Computed values

InGaSe2I2 (P1, #1) | LDA (remark: doubtful: it includes the strain energy of another functional's geometry) | GaSeI–InSeI mixing energy (C2/m endmembers as reference): 10.36 meV atom⁻¹
GaAl4PAs4 (Imm2) | HSE06 | minimum optical phonon frequency ω_min at the Γ point (imaginary modes negative): 79.98 cm-1
ceria (CeO2) (Fm-3m, #225), -3% biaxial strain in the (110) plane | SevenNet-l3i5 (machine-learned potential) | mean atomic volume: 13.2 A^3/atom; vs experiment: unstrained CeO2 (Fm-3m): volume = 13.20 Å³/atom (diffraction)
AlCo2Ni (P4/mmm) | PBEsol+DMFT | largest persistent d-electron local moment in the paramagnet: 0.836 μB | maximum short-time (τ = 0) d-shell moment: 1.581 μB | m*/m_band: 2.276
Ag2AsS3 (Imm2, #44), -4.5% biaxial strain in the (100) plane | LDA (remark: doubtful) | E_strained − E_unstrained: 23.81 meV atom⁻¹
3R graphite (C), +3.38% shear strain between [1-100] and [11-20] | BEEF-vdW | calculated E_gap: 0.00 eV; vs experiment: unstrained C (phase not stated): band gap = 5.2 eV
MgZn4Se4Te (Imm2, #44) | mBEEF | harmonic average of the effective mass of holes over crystal directions: 0.397 m_0
Al6Pb5 (R-3c, #167) | r²SCAN+rVV10 | mean atomic volume: 26.7 A^3/atom